formula; symmetry; case; lab value; method; remark; result
rocksalt lithium bromide; -; r2SCAN-optimized structure; band gap = 7.6 eV; G0W0 from PBE; -; calculated min. direct gap 7.36 eV
fcc calcium; -; -; C44 = 14 GPa (single crystal); DFT (PBE); -; "elastic constant C33 22.3 GPa; elastic constant C44 13.1 GPa; elastic constant C66 13.1 GPa"
berthierite (FeSb2S4); Pnma; -; volume = 21.65 Å³/atom (diffraction); vdW-DF3-opt2; -; mean atomic volume 20 Å³ per atom
rhombohedral perovskite cesium germanium tribromide; -; -; a = 7.899, c = 9.998 Å (powder X-ray diffraction); vdW-DF-cx; -; "cell parameter a 7.802 Å; c 9.723 Å"
cubic Al2Ca3Si3O12; Ia-3d; -; formation enthalpy = -6624.9 kJ/mol (grossularite, 298.15 K); rVV10; -; enthalpy of formation -3.2 eV per atom
C16 NiZr2; -; -; volume = 18.32 Å³/atom (diffraction); PBE0; -; mean atomic volume 18 Å³ per atom
C14 Laves phase Mn2Hf; -; -; -; vdW-DF-cx; -; magnetic moment 0.3 μ_B/atom
NdScO3; Pnma; -; static permittivity = 27 (perovskite, polycrystal); DFT (PBEsol); -; total (electronic + ionic) dielectric constant 25
gamma-Si3N4; Fd-3m; -; formation enthalpy = -776 kJ/mol (powder, oxide melt drop solution calorimetry); r2SCAN0; -; enthalpy of formation -1.2 eV per atom
demicheleite-(Br) (bismuth sulfobromide); Pnma; -; a = 8.155, b = 4.064, c = 9.86 Å (powder X-ray diffraction, on the paper's own axes); optB88-vdW; -; "cell parameter a 8.286 Å; b-axis lattice constant 4.092 Å; c 9.905 Å"
zincblende cadmium telluride; F-43m; -; volume = 34.01 Å³/atom (diffraction); DFT (PBEsol); -; mean atomic volume 34 Å³ per atom
scheelite-type lead molybdate; -; -; formation enthalpy = -1053.1 kJ/mol (tetragonal, 298 K); LAK; -; enthalpy of formation -2.1 eV per atom
tetragonal bismuth oxide bromide; -; -; -; rev-vdW-DF2; without LO-TO splitting; highest optical phonon frequency at Γ 449 1/cm
monoclinic InNbO4 (indium niobate); P2/c; -; -; revPBE+D3; -; "elastic constant C33 266 GPa; elastic constant C44 64.5 GPa; elastic constant C66 51.6 GPa"
TbMnO3; Pnma; -; highest zone-centre phonon = 644.4 cm⁻¹ (orthorhombic perovskite, single crystal, 300 K, far-infrared reflectivity); r2SCAN+rVV10; without LO-TO splitting; highest optical phonon frequency at Γ 656 1/cm
orthorhombic HgBaSe2; Pmc2_1; -; volume = 30.76 Å³/atom (153 K, diffraction); r2SCANh; -; mean atomic volume 32 Å³ per atom
rocksalt calcium selenide; -; -; -; DFT-LDA; -; "elastic constant C33 133 GPa; elastic constant C44 28.8 GPa; elastic constant C66 28.8 GPa"
monoclinic Ba2RbP5O15; Pc; -; -; AM05; -; calculated band gap 5.4 eV
α-samarium; -; -; ordered moment = 0.1 μB (rhombohedral, for Sm); vdW-DF2; 4f moments left out; Sm spin moment 0.00 μB
A15 triniobium tin; Pm-3n; -; NbSn0.3333 (alloy, Pm-3n): formation enthalpy = -21.59 kJ/mol, or -0.1678 eV/atom (298 K, Knudsen effusion mass spectrometry at high temperature); PET-OMat (a learned potential that was trained on PBE), at its own relaxed structure and not DFT's; -; enthalpy of formation -0.2 eV per atom
monoclinic KOH (potassium hydroxide); P2_1/c; -; a = 5.947 Å (77 K, neutron powder diffraction, on the paper's own axes); r2SCAN+D3; -; "cell parameter a 5.540 Å; b-axis lattice constant 3.941 Å; c 7.777 Å; β 110.83 °"
cubic La3S4; I-43d; -; bulk modulus = 74 GPa; r2SCAN meta-GGA; -; bulk modulus B 79 GPa
LuSi; Cmcm; -; a = 4.15, c = 3.75 Å (on the paper's own axes); vdW-DF3-opt2; -; "cell parameter a 4.124 Å; b-axis lattice constant 10.213 Å; c 3.740 Å"
Mn2ZnAs2; P-3m1; on the r2SCAN structure; -; G0W0 from HSE06 with spin-orbit coupling; -; calculated band gap 1.1 eV
orthorhombic perovskite silver niobate; Pbcm; -; volume = 12.15 Å³/atom (292 K, diffraction); PBE+D3; -; mean atomic volume 12 Å³ per atom
Cs2SO4; Pnma; -; a = 8.239, b = 6.256, c = 10.937 Å (diffraction, on the paper's own axes); rVV10; -; "cell parameter a 8.188 Å; b-axis lattice constant 6.246 Å; c 10.926 Å"
tetragonal NiMn; P4/mmm; -; -; PBE0; -; magnetic moment 2.5 μ_B/atom
La2O2(SO4); C2/c; -; a = 14.349, b = 4.285, c = 8.386 Å (powder, neutron and X-ray diffraction, on the paper's own axes); DFT-LDA; -; "cell parameter a 14.198 Å; b-axis lattice constant 4.210 Å; c 8.218 Å; β 106.90 °"
monoclinic InBr3 (indium(III) bromide); C2/m; -; -; AM05; it relaxed far from the starting structure; calculated band gap 3.0 eV
GdScS3; Pnma; -; volume = 21.24 Å³/atom (diffraction); DFT (PBEsol); -; mean atomic volume 21 Å³ per atom
pyrite-type NiSe2; Pa-3; -; formation enthalpy = -115.5 kJ/mol (298.15 K, direct reaction calorimetry); DFT (PBEsol); -; enthalpy of formation -0.3 eV per atom
orthorhombic BaY2CuO5 (Y211); Pnma; -; -; RPBE; of the electrons alone, at long wavelengths; "n 2.45; linear birefringence 0.434"